Calculated properties

formula	symmetry	case	theory	result	measured
TiTa	Pm-3m	-	DFT-PBE	density of states within about 0.2 eV of the Fermi level 2.061 states/eV per atom; mean Fermi velocity 3.643 10⁵ m/s; energy relative to the P-6m2 structure -34.42 meV/atom	-
zinc-blende AlP	-	-	SCAN	energy of formation -0.75 eV/atom	formation enthalpy = -160 kJ/mol (298 K, thermochemical tables)
quartz-type GeO2	-	-	DFT-PBEsol	calculated smallest direct gap 3.420 eV	band gap = 6.6 eV (hexagonal, quartz type)
3R-WS2	-	-1.6% [11-20] uniaxial strain	MACE-MPA-0+D3(BJ) (machine-learned potential)	energy relative to the unstrained cell 3.720 meV/atom; uniaxial stress, positive in tension -4.288 GPa	-
cubic WO3	-	(001)-plane biaxial strain: +1%, cell clamped out of plane	rSCAN	calculated band gap 0.86 eV	unstrained WO3 (phase not stated): band gap = 2.6 eV (direct)
InAlB2N4	P3m1	-	DFT-PBEsol	density 4.943 g/cm³; mean distance to the nearest neighbour 1.695 Å; lattice constant a 2.930 Å; lattice constant c 19.84 Å; mean distance from the In site to its 4 nearest neighbours 2.054 Å	-
Sr2TiSnO6	P4mm	-	DFT (LDA)	energy of formation -3.09 eV/atom	-
Cs4HfSnCl12	R-3m	-3% equibiaxial strain in (10-10)	DFT (LDA)	energy relative to the unstrained cell 7.036 meV/atom; mean in-plane stress, positive in tension -1.474 GPa	-
In3AlPAs3	R3m	-0.75% equibiaxial strain in (0001)	PET-OMat-S+D3(BJ) (machine-learned potential)	energy relative to the unstrained cell 1.249 meV/atom; mean in-plane stress, positive in tension -0.994 GPa	-
PbTi2HfO6	P4/mmm	-	DFT-PBE	volume 11.8 Å³/atom	-
Nb2WMo2	R-3m	-3% equibiaxial strain in (0001)	DFT-r2SCAN	strain normal to the (0001) plane 4.159 %	-
Nb2C	P-3m1	at 6 GPa	LAK	volume 14.1 Å³/atom	-